Simulation summary

crystal  symmetry  case  observed  method  remark  volume per atom [Å^3/atom]
SrAg2GeP  I4mm  -  -  r²SCAN  -  21
HfPdNi2Ge2  P4mm  +1% biaxial strain in the (001) plane  -  GGA-PBEsol  -  14
Cd4Cu4S7Se  P3m1  -  -  r2SCAN+D4+SOC  -  21
SrHOI  P63mc  -  -  DFT-LDA  -  21
Ca$_2$AuO$_2$Br  R$\bar{3}$m  biaxially strained by -4.5% in the (0001) plane  -  AM05  -  19
Mn2RuSi  F-43m  -  -  r²SCAN  doubtful: the run may have ended in a false, metastable or unconverged electronic or spin state  13
Co2Zn2Si  P-3m1  -  -  r2SCAN-L  -  13
K$_2$TeO$_3$  P321  -  K2TeO3 (P-3): volume = 20.11 Å³/atom (diffraction)  GGA-PBEsol  -  20
ZnSiSe$_3$  R$\bar{3}$  -  -  SevenNet-l3i5 (machine-learned potential)  -  24
D03 Fe$_3$Ga  -  -  Fe3Ga (Pm-3m): volume = 12.67 Å³/atom (diffraction)  DFT-LDA  -  11
LiAgPbSnS2Se2  P1  -  -  SevenNet-0 (machine-learned potential)  -  26
VCuNi  P$\bar{6}$m2  -  -  GGA-PBEsol  -  12
SrHg$_2$  Cmmm  -  SrHg2 (P6/mmm): volume = 27.13 Å³/atom (diffraction)  PET-OMAD-S (machine-learned potential)  doubtful: the cell's symmetry or starting geometry may have kept it from a lower structure  27
Ti$_5$Al  Cmmm  -  -  r²SCAN  -  17
Ta$_2$WMoN$_4$  Amm2  -  -  GGA-PBEsol  -  10
Mg4Bi2AsPO12  Amm2  at 3 GPa  -  SOGGA  -  12